Simulation summary

According to PBE+U, monoclinic CdMnSi2O6 in C2/c has a volume per atom of 13 Å³/atom.

According to LDA, B2 CdAg has a volume per atom of 17 Å³/atom. Experiment gives it a volume of 18.46 Å³/atom (diffraction).

At the PET-OMAD-S (machine-learned potential) level, rhombohedral InNbO2 in R-3m shows a volume per atom of 15 Å³/atom.

According to PBEsol, monoclinic Ag9CuIn2Sn4 in Cm (+2% [100] uniaxial strain) has a volume per atom of 19 Å³/atom.

According to PBEsol, K2PO3F in Pnma (+2.4% uniaxial strain along [100]) has a volume per atom of 16 Å³/atom. In the lab, unstrained K2PO3F (Pnma) shows a volume of 16.29 Å³/atom (diffraction).

According to PBE, tetragonal CsCeO2 in P4/mmm has a volume per atom of 24 Å³/atom.

At the EAM (force field) level, MoSi2-type Au2Al in I4/mmm (-1% uniaxial strain along [001]) shows a volume per atom of 17 Å³/atom.

At the optB88-vdW level, B1 AlN shows a volume per atom of 8 Å³/atom. In the lab, AlN (P63mc) shows a volume of 10.43 Å³/atom (diffraction).

According to PBEsol, hexagonal Fe2Pb in P63/mmc has a volume per atom of 15 Å³/atom.

According to PBEsol, W2CSi in R-3m has a volume per atom of 13 Å³/atom.

At the rev-vdW-DF2 level, orthorhombic RhSBr in Pmmn shows a volume per atom of 22 Å³/atom.

At the PBE level, CsCl-type RuSi in Pm-3m (at 12 GPa) shows a volume per atom of 12 Å³/atom.

According to PBEsol, CdHgZnS3 in P3m1 has a volume per atom of 23 Å³/atom.

According to PET-OMAD-S (machine-learned potential), C15 ZrMo2 in Fd-3m (+0.8% [110] uniaxial strain) has a volume per atom of 18 Å³/atom. Measurements on unstrained ZrMo2 (Fd-3m) find a volume of 18.36 Å³/atom (diffraction).

At the PBEsol level, MnO2 in Fd-3m shows a volume per atom of 11 Å³/atom. In experiments on MnO2 (P42/mnm), the volume is 9.26 Å³/atom (diffraction).

According to rigid-ion Morse (force field), MgO (ε_biax = -2.4% in the (111) plane) has a volume per atom of 9 Å³/atom. Measurements on unstrained MgO (Fm-3m) find a volume of 9.35 Å³/atom (300 K, diffraction).

According to PET-OMat-S (machine-learned potential), Pt3NiSi4 in Pm (+2% biaxial strain in the (010) plane) has a volume per atom of 15 Å³/atom.

According to PET-OMat-S (machine-learned potential), hexagonal SrPbP in P-6m2 has a volume per atom of 30 Å³/atom.

According to PBE+D3(BJ), hexagonal ordered W0.5Mo0.5S2 in P-6m2 (-2.4% [11-20] uniaxial strain) has a volume per atom of 17 Å³/atom.

At the PBE level, orthorhombic HfZr2GeO8 in Imm2 shows a volume per atom of 12 Å³/atom.

At the SevenNet-l3i5 (machine-learned potential) level, trigonal CrVMoN3 in P3m1 (4.5 GPa) shows a volume per atom of 9 Å³/atom.

According to MACE-MPA-0 (machine-learned potential), YZr2Ni3Al3 in Imm2 (-2.4% biaxial strain in the (001) plane) has a volume per atom of 16 Å³/atom.

At the PET-OMAD-S+D3(BJ) (machine-learned potential) level, chalcopyrite AgGaS2 in I-42d (+1% biaxial strain in the (001) plane) shows a volume per atom of 20 Å³/atom. In experiments on unstrained AgGaS2 (I-42d), the volume is 21.15 Å³/atom (diffraction).

At the revPBE level, trigonal MgCd5S6 in P3m1 shows a volume per atom of 27 Å³/atom.

At the PBEsol level, Hf3GeO8 in Cmmm shows a volume per atom of 12 Å³/atom.

According to MACE-MPA-0 (machine-learned potential), hexagonal ZrP in P63/mmc has a volume per atom of 19 Å³/atom. Experimentally, ZrP (Fm-3m) has a volume of 18.30 Å³/atom (diffraction).

At the PBE+U level, orthorhombic TmGd2Ru in Pnma shows a volume per atom of 27 Å³/atom.

At the EAM (force field) level, face-centered cubic Mo shows a volume per atom of 17 Å³/atom. Experimentally, Mo (Im-3m) has a volume of 15.58 Å³/atom (diffraction).

According to PBEsol, orthorhombic ordered Ge0.5Si0.5O2 in Cmmm (ε_biax = +0.8% in the (001) plane) has a volume per atom of 9 Å³/atom.

According to PET-OMat-S (machine-learned potential), cubic MgYAuPb in F-43m has a volume per atom of 24 Å³/atom.

At the r²SCAN level, TaNbN2 in Pmma (+1% uniaxial strain along [010]) shows a volume per atom of 11 Å³/atom.

According to vdW-DF-C09, orthorhombic GeTi2O6 in C222 has a volume per atom of 19 Å³/atom.